First-principles data

formula; symmetry; case; method; remark; result; lab value
BaCaAuAg intermetallic; F-43m; -; r2SCAN; -; electrical resistivity at 300 K 33.9 μΩ cm; -
ruthenium platinum nickel silicide (RuPtNiSi3); R3m; -; r2SCAN; -; minimum optical phonon frequency ω_min at the Γ point (imaginary modes negative) 75.16 cm⁻¹; -
vacancy-ordered double perovskite Rb2TiCl6; Fm-3m; -; r2SCAN; -; cell volume per atom 27.8 Å^3/atom; volume = 27.13 Å³/atom (diffraction)
lutetium tantalum nitride (Lu3TaN4); Cmmm; -; PBEsol; -; minimum optical phonon frequency ω_min at the Γ point (imaginary modes negative) 111.2 cm⁻¹; -
In2Sb2S3Te3; R-3m; same cell size and shape as Bi2Sb2S3Te3; HSE06+D3(BJ); doubtful; density of states N(E) averaged over approximately E_F ± 0.2 eV 0.202 states/eV per atom; -
MnAl intermetallic; P4/mmm; pressurized to 15 GPa; rVV10; doubtful: the cells may differ in a second way, such as a distortion that only some of them made, so their differences needn't come from the stated change; "density of states N(E) averaged over approximately E_F ± 0.2 eV 1.053 states/eV per atom; avg. Fermi velocity v_F 2.763 10⁵ m/s"; -
Ni4In5Sn3 intermetallic; P-43m; -; OFR2; -; cell volume per atom 19.2 Å^3/atom; -
Hf3ZrCN3; Amm2; -; PBEsol; -; ΔH_f -1.70 eV/atom; -